Calculations on Ca2PbAlF9 (space group P-1) with r2SCAN+rVV10 yield a volume per atom of 12.9 Å^3/atom. Experiment gives it a volume of 13.34 Å³/atom (diffraction).

With r2SCAN+U+rVV10, we obtain for ScMnBr6 (space group C2/m, monoclinic) a volume per atom of 28.1 Å^3/atom.

Calculations on Y6O5F8 (space group C222, orthorhombic) with r2SCAN yield a volume per atom of 13.6 Å^3/atom.

With r2SCAN, we obtain for Mg2CoRh5B2 (space group P4/mbm) a volume per atom of 12.6 Å^3/atom.

Calculations on Sr5Si2I2 (space group Cmce, orthorhombic) with r2SCAN+rVV10 yield a volume per atom of 36.2 Å^3/atom.

Calculations on UPu5P6 (space group C2/m) with r2SCAN yield a volume per atom of 23.6 Å^3/atom.

With r2SCAN+rVV10, we obtain for SeBrCl3 (space group Cc) a volume per atom of 27.3 Å^3/atom.

With r2SCAN, we obtain for Ga3CuSc2 (space group P3m1, trigonal) a volume per atom of 17.2 Å^3/atom.

With r2SCAN, we obtain for K3YP2O8 (space group P-3m1, trigonal) a volume per atom of 15.0 Å^3/atom.

Calculations on C20H15Br2NO (space group P-1, triclinic) with r2SCAN+rVV10 yield a volume per atom of 10.9 Å^3/atom.

Calculations on MgF2·2H2O (space group C2/m, monoclinic) with r2SCAN+rVV10 yield a volume per atom of 8.0 Å^3/atom.

Calculations on Ba4GeBr4 (space group C2/m) with r2SCAN+rVV10 yield a volume per atom of 38.0 Å^3/atom.

With r2SCAN, we obtain for PdNaRbF6 (space group P312, trigonal) a volume per atom of 18.1 Å^3/atom.

Calculations on Rb2BeF4 (space group Pnma) with r2SCAN yield a volume per atom of 16.3 Å^3/atom. When Rb2BeF4 (Pnma) is measured, the volume is 16.21 Å³/atom (diffraction).

Calculations on In3Sc2Y3 (space group Immm, orthorhombic) with r2SCAN yield a volume per atom of 26.2 Å^3/atom.

With r2SCAN, we obtain for AlMg2Ca3 (space group P4/mmm, tetragonal) a volume per atom of 29.2 Å^3/atom.